First-principles data

crystal; space group; system; functional; remark; result; experimental value
Ba2SiS4; Pnma; -; r2SCAN+rVV10; -; "crystallographic density Dx 3.83 g cm⁻³; energy relative to competing phases 15 meV atom⁻¹; cohesive energy per atom 4.99 eV atom⁻¹"; density 3.936 g/cm³ (orthorhombic, single crystal, X-ray density)
Lu3CsF10; P-6m2; -; DFT-r2SCAN; -; magnetic moment 0.00 Bohr magnetons per atom; -
SrAl2Sn2; P-3m1; -; DFT-r2SCAN; -; "crystallographic density Dx 4.48 g cm⁻³; energy relative to competing phases 38 meV atom⁻¹; cohesive energy per atom 3.42 eV atom⁻¹; electronic DOS g(EF) 0.13 per eV per atom"; -
BeThO3; R3m; -; DFT-r2SCAN; -; atomic volume 11.4 A^3/atom; -
MoNbRa2O6; Fm-3m; -; DFT-r2SCAN; -; spontaneous magnetization 0.00 T; -
Rb2VO(P2O7); Pnma; -; constrained RPA (on r2SCAN's bands without spin); -; "ratio of the intersite electron-transfer energy cost to the hopping-induced orbital broadening 42.49; cRPA U/W ratio of the frontier d bands 39.85; Hubbard parameter U of the frontier d bands in the constrained random-phase approximation 5.5 eV"; -
FeNa2O3; Fddd; -; r2SCAN+U; -; atomic volume 10.7 A^3/atom; -
chalcopyrite CuBS2; -; compare: elements; DFT-PBEsol; -; "GGA-PBEsol atomic volume 13.76 A^3/atom; PBEsol formation enthalpy ΔHf at 0 K -0.418 eV atom⁻¹"; -
Cs2TiF6; P-3m1; -; HSEsol; -; magnetic moment 0.00 Bohr magnetons per atom; -
LiF (lithium fluoride); -; -; DD-r2SCANH; -; calculated band gap 15.87 eV; band gap 13.7 eV (single crystal, direct)
GaCuBr4; P-42c; -; rev-vdW-DF2; -; formation enthalpy -0.64 eV atom⁻¹; -
NaSbS2 (sodium antimony disulfide); Pm; -; r2SCAN+rVV10; -; atomic volume 23.5 A^3/atom; NaSbS2 (P-1): volume 23.95 Å³/atom (diffraction)
ThTl2Cl6; P2_1/c; -; r2SCAN+rVV10; -; "crystallographic density Dx 5.02 g cm⁻³; energy relative to competing phases 60 meV atom⁻¹; cohesive energy per atom 4.07 eV atom⁻¹"; -
Ir2ThB2; Fddd; -; DFT-r2SCAN; -; "crystallographic density Dx 14.03 g cm⁻³; energy relative to competing phases -4 meV atom⁻¹; cohesive energy per atom 7.33 eV atom⁻¹; electronic DOS g(EF) 0.48 per eV per atom"; -
TmCs3O3; C2/m; -; DFT-r2SCAN; 4f moments left out; magnetic moment 0.00 Bohr magnetons per atom; -
MnRb2S6; R-3; -; DFT-r2SCAN; -; "maximum on-site magnetic moment 2.93 Bohr magnetons; spontaneous magnetization 0.00 T; energetic preference for ferromagnetism over the lowest-lying alternative ordering -58 meV per magnetic atom"; -
HfBi2O4Br2; I4/mmm; -; r2SCANh; -; "calculated direct gap Eg^dir 3.88 eV; crystallographic density Dx 8.41 g cm⁻³; energy relative to competing phases 77 meV atom⁻¹"; -
NaMnCl3 (sodium manganese trichloride); I-4; -; r2SCAN+U; -; "maximum on-site magnetic moment 4.47 Bohr magnetons; spontaneous magnetization 0.00 T; energetic preference for ferromagnetism over the lowest-lying alternative ordering -19.8 meV per magnetic atom"; -
Zn2Os(CN)6; P-31m; -; DFT-r2SCAN; -; calculated band gap 2.85 eV; -
K3Fe2O7P; P1; -; DFT-PBE; -; atomic volume 17.3 A^3/atom; -
AgCuS (silver copper sulfide); Cmcm; -; DFT-HSE06; -; calculated direct gap Eg^dir 1.89 eV; AgCuS (room-temperature orthorhombic (beta), Cmc21): band gap 0.9 eV (optical diffuse reflectance)
Pt3MgO6; Cmmm; -; DFT-r2SCAN; -; "crystallographic density Dx 10.46 g cm⁻³; energy relative to competing phases -45 meV atom⁻¹; cohesive energy per atom 4.71 eV atom⁻¹"; -
Ba2Fe2O5; C2/c; -; r2SCAN+rVV10; -; formation enthalpy -2.38 eV atom⁻¹; -
AlLiK2F6; R-3m; -; DFT-PBE; -; formation enthalpy -3.20 eV atom⁻¹; -